Calculated properties

tetragonal MoFe<sub>2</sub>Al (I4/mmm), -4.5% biaxial strain in the (001) plane, other dimensions held / r²SCAN / electronic density of states near the Fermi level (within about 0.4 eV) 0.524 states/eV per atom / maximum local spin moment 1.804 μB / energy difference ΔE with respect to the unstrained lattice 76.59 meV/atom / average in-plane stress (tensile positive) -23.30 GPa
Ni4AuCuSn2 (Amm2), +1% uniaxial strain along [100], other dimensions held / GGA-PBEsol / average distance from each atom to its closest neighbor 2.568 Å / smallest first-neighbour distance of copper 2.553 Å / distance from Cu to its farthest first-shell neighbor 2.821 Å
orthorhombic ordered CdS<sub>0.5</sub>Se<sub>0.5</sub> (Amm2) / r²SCAN+rVV10 / heat of formation -0.6 eV atom⁻¹
LiAlI4 (P-4m2) / r²SCAN+rVV10 / atomic volume 34 A^3/atom
orthorhombic PdNiAg<sub>2</sub> (Pmmm), -0.8% biaxial strain in the (010) plane / GGA-PBEsol / net magnetization 0.1 μB per atom
tetragonal Cu<sub>2</sub>InGaTe<sub>4</sub> (I-4) / GGA-PBEsol / heat of formation -0.2 eV atom⁻¹
monoclinic CoNi<sub>3</sub>Ge<sub>4</sub> (Pm) / GGA-PBEsol / atomic volume 13 A^3/atom
cubic TaGe (F-43m) / GGA-PBE (remark: without LO-TO splitting) / ω<sub>max</sub>(Γ) 234 cm-1
orthorhombic In<sub>3</sub>GaPAs<sub>3</sub> (Pmm2), -1% biaxial strain in the (001) plane / GGA-PBEsol / energy difference ΔE with respect to the unstrained lattice 1.495 meV/atom / average in-plane stress (tensile positive) -0.888 GPa
cubic strontium titanate / MACE-MPA-0+D3(BJ) (machine-learned potential) (remark: without LO-TO splitting) / ω<sub>max</sub>(Γ) 520 cm-1; vs observed: highest zone-centre phonon 546.1 cm⁻¹ (cubic perovskite, single crystal, 300 K, FTIR reflectivity)
CdSn3O4 (P4mm) / DFT-LDA / hole effective mass m<sub>h</sub>* harmonically averaged over directions 0.943 mₑ
tetragonal BaCa<sub>3</sub>Al<sub>2</sub>Nb<sub>2</sub>O<sub>12</sub> (I4mm) / GGA-PBEsol / minimum optical phonon frequency ω<sub>min</sub> at the Γ point (imaginary modes negative) -178.4 cm-1
hexagonal CeYCo<sub>6</sub>B<sub>4</sub> (P6/mmm), +1.5% biaxial strain in the (0001) plane / GGA-PBEsol / out-of-plane strain ε<sub>⊥</sub> for the (0001) orientation -1.466 %
tetragonal palladium silicide (I4/mmm) / GGA-PBE / minimum optical phonon frequency ω<sub>min</sub> at the Γ point (imaginary modes negative) 154.6 cm-1
tetragonal ZnPb<sub>2</sub> (I4/mcm) / DFT-LDA / atomic volume 24 A^3/atom
orthorhombic ordered Zr<sub>0.5</sub>Ti<sub>0.5</sub>O<sub>2</sub> (Cmmm), +2% uniaxial strain along [100] / vdW-DF / energy difference ΔE with respect to the unstrained lattice 4.788 meV/atom / σ (uniaxial, tension positive) 6.147 GPa
TiMoCu (F-43m) / r²SCAN / heat of formation 0.9 eV atom⁻¹
Au2AgSn (P-6m2) / PET-OMat-S (machine-learned potential) / minimum optical phonon frequency ω<sub>min</sub> at the Γ point (imaginary modes negative) 69.42 cm-1
hexagonal LaNiLi (P-62m), -2.4% uniaxial strain along [0001] / GGA-PBE / electronic density of states near the Fermi level (within about 0.2 eV) 0.633 states/eV per atom / energy difference ΔE with respect to the unstrained lattice 1.937 meV/atom / σ (uniaxial, tension positive) -1.150 GPa
monoclinic Mg<sub>2</sub>ZnSn<sub>2</sub> (P2/c) / GGA-PBEsol / unit-cell edge length a 6.772 Å / cell length b 6.165 Å / unit-cell parameter c 6.235 Å / mass per unit volume 5.000 g/cm³ / average distance from each atom to its closest neighbor 2.745 Å / angle β between the conventional lattice vectors a and c 116.3 °
monoclinic B<sub>4</sub>PAsSb<sub>2</sub> (Cm) / GGA-PBEsol / hole effective mass m<sub>h</sub>* harmonically averaged over directions 0.239 mₑ
tetragonal Li<sub>4</sub>Ti<sub>2</sub>SiGeO<sub>10</sub> (P-4m2) / GGA-PBEsol / atomic volume 10 A^3/atom
trigonal Al<sub>5</sub>GaP<sub>6</sub> (P31m), -1.6% biaxial strain in the (0001) plane / PET-MAD-S 1.6 (machine-learned potential) / minimum optical phonon frequency ω<sub>min</sub> at the Γ point (imaginary modes negative) 104.5 cm-1
Rh2AgCu3 (Pm) / revPBE (remark: doubtful: it includes the strain energy of another functional's geometry) / heat of formation 0.1 eV atom⁻¹